Simulation summary

Calculations on Bi2 S3 Sb2 Te3 (No. 160) with SevenNet-0+D3(BJ) (machine-learned potential) yield a bulk modulus K of 44 GPa. Calculations on Al2 O8 Sb1 Ta1 (No. 8) with PBEsol yield a bulk modulus K of 181 GPa. Calculations on CuBr (Fm-3m) with MACE-MPA-0 (machine-learned potential) yield a bulk modulus K of 46 GPa. Measurements on CuBr (F-43m) find a bulk modulus of 38.7 GPa. Calculations on Pd2Na (P63/mmc) with PET-MAD-S 1.6 (machine-learned potential) yield a bulk modulus K of 85 GPa. Calculations on B1 Sb1 (No. 187) with rev-vdW-DF2 yield a bulk modulus K of 48 GPa. Calculations on cubic perovskite CsSnBr3 with r²SCAN yield a bulk modulus K of 22 GPa. Calculations on Al1 Ga4 Sb5 (No. 119) with PET-MAD-S 1.6 (machine-learned potential) yield a bulk modulus K of 49 GPa. Calculations on Mg4 O8 Si1 Sn1 (No. 216) with MACE-MPA-0 (machine-learned potential) yield a bulk modulus K of 158 GPa. With r2SCAN+rVV10, we obtain for Cr1 Si2 (No. 181) a bulk modulus K of 222 GPa. In experiments on Cr1 Si2 (P6422), the bulk modulus is 172 GPa (single crystal). With PBEsol, we obtain for Co2 I1 N1 (No. 115) a bulk modulus K of 105 GPa. With PBEsol, we obtain for Y2GeSiO7 (Cm) a bulk modulus K of 134 GPa. With MACE-MPA-0 (machine-learned potential), we obtain for Hf1 N1 Ta1 (No. 31) (Pmn21 site ordering, fraction of unlike pairs = 42%) a bulk modulus K of 223 GPa. Calculations on half-Heusler ScNiBi with LDA yield a bulk modulus K of 111 GPa. Calculations on CoPdSi2Ge2 (R-3m) with PET-OMat-S (machine-learned potential) yield a bulk modulus K of 118 GPa. Calculations on C2 K2 Pd1 (No. 164) with r2SCAN+D3(BJ)-ATM yield a bulk modulus K of 39 GPa. With MACE-MPA-0 (machine-learned potential), we obtain for Cd1 O2 Te2 Zn3 (No. 115) a bulk modulus K of 68 GPa.